First-principles data

r2SCAN0 run on wolframite-type scandium orthoniobate (space group P2/c, monoclinic), Ni substituting for Sc, substituted fraction x = 1/4 (remark: doubtful: the run may have ended in a false, metastable or unconverged electronic or spin state) finished: calculated widest gap in the density of states around EF = 3.887 eV, calculated occupied-unoccupied gap = 0.000 eV, total magnetization of the cell = 1 μB, largest atomic spin magnetic moment = 1.454 μB; vs lab value: ScNbO4 (P2/c): optical gap 4.8 eV (from a fit with excitons, not a Tauc plot, at room temperature, by diffuse reflectance, on a powder)
HSE run on triclinic Pb6SnS3Se4 (space group P1, triclinic), neutral S on the Se site (site 1 of 4), 28-atom supercell finished: calculated widest gap in the density of states around EF = 0.508 eV, calculated occupied-unoccupied gap = 0.508 eV
DSH run on triclinic Ge11Si (space group P1, triclinic), neutral Si on the Ge site (site 2 of 6), 36-atom supercell finished: calculated widest gap in the density of states around EF = 0.780 eV, calculated occupied-unoccupied gap = 0.780 eV
HISS run on monoclinic SrWO4 (strontium tungsten oxide) (space group C2/c, monoclinic), Lu substituting for Sr, substituted fraction x = 1/4 finished: calculated widest gap in the density of states around EF = 4.014 eV, calculated occupied-unoccupied gap = 1.825 eV, total magnetization of the cell = 1 μB